Computed values

AgHg2InSe4 [I-42m]
functional: r²SCAN
density: 6.771 g cm⁻³
average nearest-neighbor distance ⟨d_NN⟩: 2.634 Å
unit-cell parameter a: 6.167 Å
c: 12.12 Å
mean In-site bond distance (CN = 4): 2.612 Å

orthorhombic V5Pd [Cmmm]
functional: r²SCAN
density: 7.440 g cm⁻³
average nearest-neighbor distance ⟨d_NN⟩: 2.500 Å
unit-cell parameter a: 4.373 Å
unit-cell edge length b: 12.28 Å
c: 3.003 Å
average distance from the V site to the atoms in its nearest-neighbour shell: 2.737 Å

trigonal BaSrPd2Zn2 [P-3m1]
functional: r²SCAN
density: 6.247 g cm⁻³
average nearest-neighbor distance ⟨d_NN⟩: 2.835 Å
unit-cell parameter a: 4.436 Å
c: 8.871 Å
mean Pd-site bond distance (CN = 3): 2.561 Å

LuNbO4 [P2/c]
functional: r²SCAN
density: 7.798 g cm⁻³
unit-cell parameter a: 5.050 Å
unit-cell edge length b: 5.358 Å
c: 5.246 Å
conventional unit-cell parameter β: 95.29 degrees
mean bond length at the Nb site for 6-fold coordination: 2.034 Å

rhombohedral LiK2BiF6 [R-3]
functional: GGA-PBEsol
density: 4.358 g cm⁻³
average nearest-neighbor distance ⟨d_NN⟩: 2.217 Å
unit-cell parameter a: 6.088 Å
c: 14.54 Å
mean F-site bond distance (CN = 2): 2.168 Å

tetragonal YScGa2O4Se2 [I4mm]
functional: r²SCAN
density: 5.216 g cm⁻³
average nearest-neighbor distance ⟨d_NN⟩: 2.100 Å
unit-cell parameter a: 5.245 Å
c: 11.46 Å
mean bond length at the Y site for 4-fold coordination: 2.287 Å
mean bond length at the Sc site for 4-fold coordination: 2.106 Å

cubic V3Mo [Fm-3m]
functional: r²SCAN
density: 7.461 g cm⁻³
average nearest-neighbor distance ⟨d_NN⟩: 2.620 Å
unit-cell parameter a: 6.050 Å
mean bond length at the Mo site for 8-fold coordination: 2.620 Å
mean bond length at the V site for 8-fold coordination: 2.620 Å

hexagonal Y3AuAl3Ge2 [P-62m]
functional: r²SCAN
density: 6.279 g cm⁻³
average nearest-neighbor distance ⟨d_NN⟩: 2.783 Å
unit-cell parameter a: 7.036 Å
c: 4.255 Å
mean Au-site bond distance (CN = 9): 2.770 Å

rhombohedral Sr3CaN2Br2 [R-3m]
functional: r²SCAN
density: 4.360 g cm⁻³
average nearest-neighbor distance ⟨d_NN⟩: 2.748 Å
unit-cell parameter a: 8.058 Å
c: 19.94 Å
mean Br-site bond distance (CN = 6): 3.115 Å

tetragonal TaNbZn [P4/nmm]
functional: r²SCAN
density: 11.06 g cm⁻³
average nearest-neighbor distance ⟨d_NN⟩: 2.782 Å
unit-cell parameter a: 3.378 Å
c: 8.923 Å
mean Zn-site bond distance (CN = 14): 2.971 Å

perovskite KTaO3, -0.75% biaxial strain in the (110) plane
functional: r²SCAN
density: 7.047 g cm⁻³
average nearest-neighbor distance ⟨d_NN⟩: 2.152 Å
shortest Ta nearest-neighbour distance: 1.983 Å
longest Ta bond length in the first coordination shell: 1.995 Å
relative change in the (110) interplanar spacing: 0.496 %
lab value: unstrained KTaO3 (cubic perovskite, Pm-3m): density = 7.022 g/cm³ (calculated from crystal structure)

spinel MgTi2O4, +2% uniaxial strain along [001]
functional: r²SCAN
density: 4.026 g cm⁻³
average nearest-neighbor distance ⟨d_NN⟩: 1.983 Å
shortest O nearest-neighbour distance: 1.958 Å
longest O bond length in the first coordination shell: 2.057 Å
mean transverse strain ε_trans: -0.744 %
lab value: unstrained MgTi2O4 (spinel, Fd-3m): density = 4.05 g/cm³ (pycnometry)

CuInSO [C2/m]
functional: r²SCAN
density: 5.372 g cm⁻³
average nearest-neighbor distance ⟨d_NN⟩: 2.004 Å
unit-cell parameter a: 13.00 Å
unit-cell edge length b: 3.587 Å
c: 6.085 Å
conventional unit-cell parameter β: 99.51 degrees

monoclinic CaMg2Y3Te3Se3 [Cm]
functional: r²SCAN
density: 5.199 g cm⁻³
average nearest-neighbor distance ⟨d_NN⟩: 2.860 Å
unit-cell parameter a: 7.135 Å
unit-cell edge length b: 12.34 Å
c: 7.466 Å
conventional unit-cell parameter β: 108.6 degrees

TiSn2 [Fddd]
functional: r²SCAN
density: 7.555 g cm⁻³
average nearest-neighbor distance ⟨d_NN⟩: 2.863 Å
unit-cell parameter a: 5.567 Å
unit-cell edge length b: 9.379 Å
c: 9.609 Å
mean Sn-site bond distance (CN = 10): 3.062 Å

cubic CaMgAgEu [F-43m]
functional: GGA-PBEsol
remark: not the ground state
density: 4.953 g cm⁻³
average nearest-neighbor distance ⟨d_NN⟩: 3.280 Å
unit-cell parameter a: 7.576 Å
mean Eu-site bond distance (CN = 8): 3.280 Å

Al4N3As [Pmm2]
functional: r²SCAN
density: 3.694 g cm⁻³
average nearest-neighbor distance ⟨d_NN⟩: 1.973 Å
unit-cell parameter a: 3.233 Å
unit-cell edge length b: 6.831 Å
c: 4.578 Å
average distance from the Al site to the atoms in its nearest-neighbour shell: 1.933 Å

Sc2InGaN4 [P2/m]
functional: r²SCAN
density: 6.072 g cm⁻³
average nearest-neighbor distance ⟨d_NN⟩: 2.224 Å
unit-cell parameter a: 5.417 Å
unit-cell edge length b: 3.201 Å
c: 5.538 Å
conventional unit-cell parameter β: 109.8 degrees

orthorhombic Ca2Al2Se5 [Ima2]
functional: r²SCAN
density: 3.976 g cm⁻³
average nearest-neighbor distance ⟨d_NN⟩: 2.534 Å
unit-cell parameter a: 17.48 Å
unit-cell edge length b: 7.298 Å
c: 6.929 Å
average distance from the Se site to the atoms in its nearest-neighbour shell: 2.484 Å

tetragonal Y3FeZn2 [P4/mmm]
functional: GGA-PBEsol
density: 6.071 g cm⁻³
average nearest-neighbor distance ⟨d_NN⟩: 2.966 Å
unit-cell parameter a: 3.429 Å
c: 10.54 Å
mean Fe-site bond distance (CN = 8): 2.906 Å

orthorhombic HfGe [Pnma]
functional: r²SCAN
density: 11.48 g cm⁻³
average nearest-neighbor distance ⟨d_NN⟩: 2.682 Å
unit-cell parameter a: 6.957 Å
unit-cell edge length b: 3.920 Å
c: 5.327 Å
mean bond length at the Ge site for 9-fold coordination: 2.769 Å
lab value: a = 7.066 Å (polycrystal, powder X-ray diffraction, on the paper's own axes)

Cd3Sb2 [P-3m1]
functional: r²SCAN
density: 7.032 g cm⁻³
average nearest-neighbor distance ⟨d_NN⟩: 2.956 Å
unit-cell parameter a: 4.559 Å
c: 7.620 Å
average distance from the Cd site to the atoms in its nearest-neighbour shell: 3.017 Å
lab value: Cd3Sb2 (monoclinic): density = 7.07 g/cm³

ScAuS2 [P3m1]
functional: HSE
density: 6.131 g cm⁻³
average nearest-neighbor distance ⟨d_NN⟩: 2.462 Å
unit-cell parameter a: 3.795 Å
c: 6.647 Å
smallest separation between any gold atom and another atom: 2.332 Å

tetragonal Ti2AlCu [P4/mmm]
functional: r²SCAN
density: 5.172 g cm⁻³
average nearest-neighbor distance ⟨d_NN⟩: 2.722 Å
unit-cell parameter a: 3.850 Å
c: 4.035 Å
mean Cu-site bond distance (CN = 12): 2.766 Å